How well do first-principles methods describe ζ-Cu10Sn3 (P63/m)?

Lattice constant a. Calculations give 7.273 Å with r2SCAN. Measurements give 7.313 Å (diffraction).

Volume. Calculations give 13.68 Å³/atom with r2SCAN+rVV10, 13.85 Å³/atom with r2SCAN and 13.66 Å³/atom with PBEsol. In the lab it is 14.02 Å³/atom (diffraction).

Lattice constant c. Calculations give 7.865 Å with r2SCAN. Measurements give 7.864 Å.